{"formula": "MoRuCo", "sg": "P6_3/mmc, No. 194", "case": "uniaxially strained by +2.25% along [1-100]", "xc": "HSE06", "calculated E_gap [eV]": 0.0}
{"formula": "Sn3SeTe2", "sg": "I4/mmm", "case": "on the lattice of Ge3SeTe2", "xc": "PBEsol", "R(589 nm) [%]": 74.87, "589 nm refractive index": 3.003, "extinction coefficient κ (λ = 589 nm)": 5.636, "193 nm refractive index": 1.285, "extinction coefficient κ (λ = 193 nm)": 2.319}
{"formula": "WCo4Ga3", "sg": "P4/mmm", "xc": "PBEsol", "remark": "doubtful", "elastic stiffness coefficient c12 [GPa]": 133.3, "elastic stiffness coefficient c33 [GPa]": 245.5}
{"formula": "hexagonal Mn3Sn", "sg": "P63/mmc", "case": "at 2 GPa", "lab value": "Mn3Sn (hexagonal kagome, antiferromagnetic, P63/mmc) at ambient pressure: bulk modulus = 64.5 GPa (single crystal, 300 K, resonant ultrasound spectroscopy)", "xc": "r2SCAN", "compression modulus [GPa]": 69}
{"formula": "Sc2TiPd", "sg": "P4/mmm", "xc": "PBEsol", "θD from elastic constants [K]": 356.2}
{"formula": "MoRu2Co", "sg": "Pmm2, No. 25", "xc": "PBEsol", "frequency of the lowest Γ-point optical mode (negative values denote imaginary frequencies) [cm^-1]": 131.6}
{"formula": "SrPtCl6", "sg": "R-3m, No. 166", "case": "with the lattice vectors of SrPtBr6", "xc": "r²SCAN+D3(BJ)", "calculated direct band gap [eV]": 2.184}
{"formula": "Ga4AlInN6", "sg": "Cmmm, No. 65", "case": "uniaxially strained by +1.6% along [001]", "xc": "r2SCAN", "frequency of the lowest Γ-point optical mode (negative values denote imaginary frequencies) [cm^-1]": -110.4}